First-principles data

According to PET-OMat-S (machine-learned potential), CdSnPbCl6 (P312, trigonal) has a volume of 30 Å³ per atom.
In the lab, TaSi2 (P6422) shows a volume of 14.47 Å³/atom (diffraction). According to PET-OMAD-S (machine-learned potential), TaSi2 (Fddd) has a volume of 14 Å³ per atom.
At the PET-OMat-S (machine-learned potential) level, TaVP2 (Imm2, orthorhombic) shows a volume of 15 Å³ per atom.
According to MACE-MPA-0 (machine-learned potential), GaAlO3 (R3m) has a volume of 10 Å³ per atom.
At the PBEsol level, Co4Si3Ge (Im-3m, cubic) shows a volume of 11 Å³ per atom.
According to PBEsol, Sn2GeSiO8 (C2, monoclinic) has a volume of 16 Å³ per atom.
According to PBEsol, AgCoAl (I4mm, tetragonal) has a volume of 13 Å³ per atom.
According to LDA, InGaAs2 (P3m1, trigonal) has a volume of 25 Å³ per atom.
According to PET-OMAD-S (machine-learned potential), Li2Ca2PAs (Pmm2, orthorhombic) has a volume of 20 Å³ per atom.
Experiment gives NaNO2 (Imm2) a volume of 13.83 Å³/atom (diffraction). At the MACE-MPA-0+D3(BJ) (machine-learned potential) level, ferroelectric sodium nitrite shows a volume of 13 Å³ per atom.
At the LDA level, LaScYSbO6 (R3, rhombohedral) shows a volume of 14 Å³ per atom.
At the GFN1-xTB (tight binding) level, Al4GaAs5 (Cm) shows a volume of 22 Å³ per atom.
At the PBE level, Cd3PbSn2S6 (Pm) shows a volume of 24 Å³ per atom.
According to r2SCAN+rVV10, Hg3Zn3TeS2Se3 (P31m, trigonal) has a volume of 25 Å³ per atom.
At the PET-OMat-S (machine-learned potential) level, D03-ordered CrFe3 shows a volume of 11 Å³ per atom.
According to MACE-MPA-0 (machine-learned potential), Ga2Al2AsP3 (Pm, monoclinic) has a volume of 22 Å³ per atom.